CsFe2Sb2 (I4/mmm): calculated and measured properties

Lattice constant c. Calculations give 18.59 Å with DFT-PBEsol. Measurements give 14.838 Å.

Lattice constant a. Calculations give 3.595 Å with DFT-PBEsol. Measurements give 4.074 Å.

Volume. Calculations give 24.02 Å³/atom with DFT-PBEsol. Measurements give 24.62 Å³/atom (diffraction).